crystal; symmetry; case; functional; remark; result; lab value
CsLaFeTaO6; F-43m, cubic; -; vdW-DF-C09; -; net magnetization 0.49 μB per atom; -
MnFeCo6 intermetallic; P4/mmm, tetragonal; -; MEAM (force field); without LO-TO splitting; highest Γ-point phonon frequency 274 cm⁻¹; -
rutile-type ZrO2; -; -; rigid-ion Morse (force field); -; bulk elastic modulus 264 GPa; ZrO2 (P21/c): bulk modulus 187 GPa (single crystal, average of single-crystal elastic constants from Brillouin scattering)
VTaCSi; R3m, rhombohedral; uniaxial strain ∥ [0001]: -1%; LAK; -; theoretical energy gap 0.00 eV; -
CaIn2ZrO6 (calcium indium zirconium oxide); R32, rhombohedral; -; MACE-MPA-0 (machine-learned potential); -; average volume per atom 13.5 Å³ per atom; -
Sc4AlN5; R-3m; -; r²SCAN; -; directionally averaged hole effective mass (harmonic mean) 0.402 m_0; -
ZrSiO4; Cmmm, orthorhombic; -; B3LYP; -; theoretical direct band gap 3.495 eV; -
Co2PdPt; P21/m; -; PBEsol; -; "average DOS within approximately ±0.2 eV of the Fermi level 1.075 states/eV per atom; electron spin polarization in an energy window around E_F -67.42 %; largest atomic spin magnetic moment 1.880 μB"; -